DFT results

In2SSe2 (R-3m, #166); optB86b-vdW; lowest zone-centre optic mode frequency (negative when imaginary) -111.8 1/cm
LaInAlSn (Pmmm); PET-OMAD-S (machine-learned potential); lowest zone-centre optic mode frequency (negative when imaginary) 72.33 1/cm
TiGeSi2O8 (Immm); r2SCAN+D3(BJ); lowest zone-centre optic mode frequency (negative when imaginary) 129.7 1/cm; one-third of the trace of the high-frequency dielectric tensor 4.363; directionally averaged long-wavelength refractive index 2.089
Pb5SrTe6 (C2/m, #12), using the SrCa5Te6 cell parameters; r²SCAN; lowest zone-centre optic mode frequency (negative when imaginary) 37.08 1/cm
HgPb2Se4Sn (P2/m, #10); GGA-PBEsol; lowest zone-centre optic mode frequency (negative when imaginary) 28.39 1/cm
Sn7Ge3PbSi (P3m1), at 3 GPa; GGA-PBEsol; lowest zone-centre optic mode frequency (negative when imaginary) 22.23 1/cm
I6LiRb2Y (Fm-3m, #225); r²SCAN; lowest zone-centre optic mode frequency (negative when imaginary) -27.52 1/cm
Co2Cu2In2TiZr (P-4m2, #115), -0.8% isotropic strain within the (110) plane; GGA-PBEsol; lowest zone-centre optic mode frequency (negative when imaginary) 57.04 1/cm
AsGaInP (P3m1, #156), +1.6% isotropic strain within the (10-10) plane; GGA-PBEsol; lowest zone-centre optic mode frequency (negative when imaginary) 33.47 1/cm
Rb4ClBr3 (Pm-3m), +2.4% uniaxial strain along [110], other dimensions held; r²SCAN; lowest zone-centre optic mode frequency (negative when imaginary) 32.00 1/cm
ZrAgAl2 (P4/mmm); PET-MAD-S 1.6 (machine-learned potential); lowest zone-centre optic mode frequency (negative when imaginary) 101.9 1/cm
ordered Ga0.5Al0.5N (Pmm2, #25); r²SCAN; lowest zone-centre optic mode frequency (negative when imaginary) 125.0 1/cm; one-third of the trace of the high-frequency dielectric tensor 4.804; directionally averaged long-wavelength refractive index 2.192; vs experiment: Ga0.5Al0.5N (alloy, P63mc): electronic permittivity 4.4 (film, in the basal plane, infrared ellipsometry)